Calculated properties

## MoP (No. 187)
PBE results
remark: without LO-TO splitting
highest Γ-point phonon frequency: 398 cm^-1
measured: highest zone-centre phonon 409 cm⁻¹ (single crystal, Raman at room temperature)

## BaCdMn<sub>2</sub>O<sub>6</sub> (No. 187)
PET-OMat-S (machine-learned potential) results
lowest optical-branch frequency at the BZ center (negative for an imaginary mode): -253.5 cm^-1

## NbW<sub>2</sub>TiSe<sub>8</sub> (No. 156)
r²SCAN results
remark: doubtful: it includes the strain energy of another functional's geometry
formation energy from the elements: -0.8 eV atom⁻¹

## brookite TiO<sub>2</sub>, -1.5% (100) biaxial strain
PBE results
longest Ti bond length in the first coordination shell: 2.061 Å
relative change in the (100) interplanar spacing: 1.558 %

## Al5As3Sb2 (Imm2)
PBE results
directionally averaged hole effective mass (harmonic mean): 0.313 m_0

## Zr<sub>4</sub>WC<sub>5</sub> (No. 166), -1.2% axial strain in the [0001] direction
CHGNet 0.3.0 (machine-learned potential) results
ΔE vs. the undeformed cell: 0.970 meV atom⁻¹
uniaxial tensile stress (negative in compression): -2.172 GPa

## HgInSSe (No. 187)
PBE+D3 results
density of states N(E) averaged over approximately E<sub>F</sub> ± 0.2 eV: 0.266 states/eV per atom
average Fermi velocity: 7.542 10⁵ m/s

## marcasite-type RuSb<sub>2</sub>, -0.75% (100) biaxial strain
PBEsol results
a-axis length: 5.989 Å
b lattice parameter: 6.610 Å
cell parameter along the c axis: 3.152 Å
volumetric mass density: 9.172 g cm⁻³
mean NN distance: 2.605 Å
smallest first-neighbour distance of ruthenium: 2.605 Å
measured: RuSb2 (Pnnm): a = 5.951, b = 6.674, c = 3.179 Å (diffraction, on the paper's own axes); unstrained RuSb2 (loellingite, Pnnm): density 9.18 g/cm³ (298 K)

## CuPt-ordered Ga<sub>2</sub>PAs (No. 160)
HSE06@PBE results
computed band gap E<sub>g</sub>: 1.5 eV
measured: GaP0.5As0.5 (alloy, F-43m): band gap 2.05 eV

## ilmenite NaSbO<sub>3</sub>, (0001)-plane biaxial strain: +1%, cell clamped out of plane
LDA results
effective mass of electrons: 0.37 m_0

## Pt<sub>3</sub>Fe (No. 221), in the unit cell of Pt<sub>3</sub>Sn
r²SCAN results
magnetization M: 1.2 μB per atom
measured: unstrained Fe0.25Pt0.75 (alloy, Fm-3m): saturation moment per atom 0.94 μB (4.2 K, magnetization)

## AuAgTe4 (P2/c)
PBEsol results
V/N: 27 Å3/atom
measured: volume 27.76 Å³/atom (diffraction)

## In2AsP (P3m1), -1% biaxial strain in the (0001) plane
PET-OMat-S (machine-learned potential) results
V/N: 28 Å3/atom

## InVTe<sub>3</sub> (No. 156), -2% (0001) biaxial strain
PBE+D3(BJ) results
a-axis length: 4.028 Å
cell parameter along the c axis: 10.17 Å
volumetric mass density: 6.375 g cm⁻³
mean NN distance: 2.755 Å
smallest first-neighbour distance of tellurium: 2.734 Å
longest Te bond length in the first coordination shell: 2.784 Å

## BaFeO<sub>3</sub> (No. 194)
PBEsol results
a-axis length: 5.640 Å
cell parameter along the c axis: 4.751 Å
volumetric mass density: 6.120 g cm⁻³
mean NN distance: 2.068 Å
smallest first-neighbour distance of barium: 2.825 Å
longest Ba bond length in the first coordination shell: 2.981 Å
measured: BaFeO3 (perovskite type): density 6.303 g/cm³ (X-ray cell volume)

## NaCl-type AlP
r²SCAN results
bulk modulus K: 110 GPa
measured: AlP (F-43m): bulk modulus 95 GPa

## AlBN<sub>2</sub> (No. 115), -3.6% (001) biaxial strain
r²SCAN results
effective mass of electrons: 0.50 m_0

## ZnCdO<sub>2</sub> (No. 123), +2.4% (100) biaxial strain
rev-vdW-DF2+U results
density of states N(E) averaged over approximately E<sub>F</sub> ± 0.2 eV: 0.101 states/eV per atom
ΔE vs. the undeformed cell: 9.300 meV atom⁻¹
average in-plane normal stress (+ tensile, − compressive): 5.481 GPa

## TiPtSe<sub>2</sub>Te<sub>2</sub> (No. 6)
r2SCAN+rVV10 results
V/N: 25 Å3/atom

## HgS (No. 194)
MACE-MPA-0 (machine-learned potential) results
V/N: 22 Å3/atom
measured: HgS (F-43m): volume 25.05 Å³/atom (diffraction)

## CoNi3Si8 (C2/m), +1.5% biaxial strain in the (010) plane
PW91 results
computed band gap E<sub>g</sub>: 0.0 eV

## TaGe (No. 216)
rSCAN results
density of states N(E) averaged over approximately E<sub>F</sub> ± 0.2 eV: 0.696 states/eV per atom
average Fermi velocity: 4.250 10⁵ m/s

## Te (No. 51)
PBE results
remark: doubtful: it relaxed to a cell whose proportions differ from the given one's by over 8%
bulk modulus K: 49 GPa
measured: Te (P3121): bulk modulus 23 GPa (measurement temperature between 1 and 300 K)

## BaS (P63/mmc), started as wurtzite
PET-MAD-S 1.6+D3(BJ) (machine-learned potential) results
formation energy from the elements: -2.4 eV atom⁻¹
measured: BaS (Fm-3m): formation enthalpy -460 kJ/mol (298 K, tabulated standard enthalpy)

## hexagonal NiSe (No. 194)
PBE results
V/N: 16 Å3/atom
measured: volume 15.51 Å³/atom (diffraction)

## Ba<sub>2</sub>HfTiO<sub>6</sub> (No. 225)
RPBE results
computed lowest direct band-gap energy E<sub>dir</sub>: 2.441 eV

## LaYLu2O6 (Pm), -2% uniaxial strain along [100]
revPBE results
remark: doubtful
directionally averaged hole effective mass (harmonic mean): 1.152 m_0

## TaMoS4 (Pm)
r2SCAN+rVV10 results
remark: doubtful: it includes the strain energy of another functional's geometry
formation energy from the elements: -1.1 eV atom⁻¹

## MgZn<sub>2</sub>O<sub>3</sub> (No. 156), 16 GPa
rigid-ion Morse (force field) results
V/N: 11 Å3/atom

## Fe3Co2Pd (P4/mmm)
PBE results
magnetization M: 2.0 μB per atom

## WS2, sheet
LDA results
remark: doubtful
effective mass of electrons: 0.31 m_0

## IrPtO<sub>4</sub> (No. 164), +1.6% (0001) biaxial strain
r2SCAN+rVV10 results
computed band gap E<sub>g</sub>: 0.0 eV